Simulation summary

1. CuAuTe2 [P3m1]: DFT-PBEsol DOS within ~0.2 eV of E_F 0.660 states/eV per atom, ⟨v_F⟩ 5.644 10⁵ m/s, polycrystalline shear modulus in the Voigt-Reuss-Hill approximation 8.57 GPa, VRH Young's modulus 24.59 GPa, stiffness matrix element C11 64.47 GPa, stiffness matrix element C12 56.82 GPa
2. monoclinic SiO₂ [P2₁], at 4 GPa: DFT-r2SCAN calculated direct band gap 6.589 eV [expt.: SiO2 (P42/mnm) at ambient pressure: optical gap = 8.75 eV (single crystal, 290 K, optical absorption threshold)]
3. trigonal SiP [P-3m1], (0001)-plane biaxial strain: +1%, cell clamped out of plane: r2SCAN+D3(BJ) mean nearest-neighbour (NN) spacing 2.268 Å, min. P–1NN distance 2.268 Å, longest P–neighbour distance in the first coordination sphere 2.268 Å
4. rhombohedral tin sulfide SnS₂ [R-3m]: HSE06+D3(BJ) calculated band gap 1.9 eV [expt.: SnS2 (P-3m1): band gap = 2.28 eV (single crystal, XPS and inverse photoemission)]
5. tetragonal intermetallic HfIn₂Zn [I-4m2]: DFT-PBEsol Debye temperature derived from elastic moduli 261.1 K
6. tetragonal thallium palladium arsenide TlPd₅As [P4/mmm]: DFT (LDA) DOS within ~0.2 eV of E_F 0.159 states/eV per atom
7. triclinic PtS₂Cl₆ [P-1]: optB88-vdW calculated direct band gap 1.748 eV
8. tetragonal Sr₄Ir₄CdInSi₂ [I4mm]: DFT-r2SCAN lowest optical phonon frequency at Γ (imaginary shown as negative) 58.97 cm-1